{"formula": "3R-MoS2", "sg": "R3m", "case": "+2.4% uniaxial strain along [11-20]", "xc": "WC", "theoretical band gap [eV]": 0.69}
{"formula": "HAsTe3", "sg": "R-3, No. 148", "case": "at 2 gigapascals", "xc": "r²SCAN+D4", "theoretical band gap [eV]": 0.00}
{"formula": "Ba2TiTaO6", "sg": "P4/mmm, No. 123", "case": "uniaxial strain ∥ [001]: +0.8%", "xc": "DFT-PBEsol", "theoretical band gap [eV]": 0.00}
{"formula": "InGa2P3", "sg": "P3m1", "xc": "GW (G₀W₀@PBE)", "theoretical band gap [eV]": 1.75}
{"formula": "Ge3Sn", "sg": "R3m, No. 160", "case": "uniaxial strain ∥ [11-20]: +1.5%", "xc": "DFT-PBE", "theoretical band gap [eV]": 0.00}
{"formula": "tellurium-I", "xc": "DFT (r2SCAN)", "theoretical band gap [eV]": 0.49, "lab value": "band gap = 0.33 eV (hexagonal)"}
{"formula": "BSb", "sg": "P63mc", "xc": "GW (G₀W₀@PBE)", "theoretical band gap [eV]": 1.24}
{"formula": "zinc-blende AlAs", "sg": "F-43m", "case": "-1.5% biaxial strain in the (001) plane", "xc": "PBEsol0", "theoretical band gap [eV]": 2.59, "lab value": "unstrained AlAs (F-43m): band gap = 2.16 eV (298 K)"}
{"formula": "GaAlAsSb", "sg": "P3m1, No. 156", "case": "(0001)-plane biaxial strain: +2%, cell clamped out of plane", "xc": "DFT-PBEsol", "remark": "doubtful: the gap is so narrow that the bands may be crossed or inverted", "theoretical band gap [eV]": 0.14}
{"formula": "Zn6S5Se", "sg": "P3m1, No. 156", "case": "+1.5% (0001) biaxial strain", "xc": "DFT-PBE", "theoretical band gap [eV]": 1.66}
{"formula": "TaW2ReSe8", "sg": "Pmm2, No. 25", "xc": "DFT (LDA)", "theoretical band gap [eV]": 0.00}
{"formula": "PbSnCl4", "case": "sheet", "xc": "HSE06@PBE", "remark": "doubtful: the step to a band edge, which was taken from another method's bands, may not hold here", "theoretical band gap [eV]": 3.35}
{"formula": "Ca2HfSnO6", "sg": "Fm-3m, No. 225", "xc": "PBE0@PBE", "theoretical band gap [eV]": 5.88}
{"formula": "SrPbTi2O6", "sg": "Amm2", "case": "-3% biaxial strain in the (001) plane", "xc": "BLYP", "theoretical band gap [eV]": 2.28, "lab value": "Pb0.5Sr0.5TiO3 (alloy): optical gap = 3.55 eV (film)"}
{"formula": "Sr2TiSnO6", "sg": "P4/mmm, No. 123", "xc": "hybrid DFT (HSE06)", "theoretical band gap [eV]": 3.38}
{"formula": "zinc-blende ZnS", "sg": "F-43m", "case": "+1% biaxial strain in the (001) plane", "xc": "GW (G₀W₀@PBEsol)", "theoretical band gap [eV]": 3.24, "lab value": "unstrained ZnS (zincblende, F-43m): band gap = 3.68 eV (300 K)"}
{"formula": "GaAlSb2", "sg": "Cm, No. 8", "case": "+3.38% [100]/[010] shear strain", "xc": "DFT (r2SCAN)", "theoretical band gap [eV]": 0.00}
{"formula": "KLaZr2O6", "sg": "I-42m, No. 121", "xc": "PBE0@PBE", "theoretical band gap [eV]": 6.44}
{"formula": "zirconium oxide", "sg": "Pca2_1, No. 29", "xc": "HSEsol", "theoretical band gap [eV]": 5.49, "lab value": "ZrO2 (P21/c): band gap = 5.5 eV"}
{"formula": "YLuSi2O7", "sg": "C2", "xc": "WC", "theoretical band gap [eV]": 4.73}
{"formula": "Al2SeS", "sg": "Cm, No. 8", "xc": "DFT (LDA)", "theoretical band gap [eV]": 1.14}
{"formula": "Zn4S3O", "sg": "P3m1, No. 156", "case": "+1% (0001) biaxial strain", "xc": "hybrid DFT (HSE06)", "theoretical band gap [eV]": 2.13}
{"formula": "LaScSi2O7", "sg": "C2", "case": "+2.4% biaxial strain in the (010) plane", "xc": "hybrid DFT (HSE06)", "theoretical band gap [eV]": 6.36}
{"formula": "GeSi5N8", "sg": "Pm, No. 6", "case": "uniaxial strain ∥ [001]: -2.25%", "xc": "HSE06@PBE", "theoretical band gap [eV]": 5.44}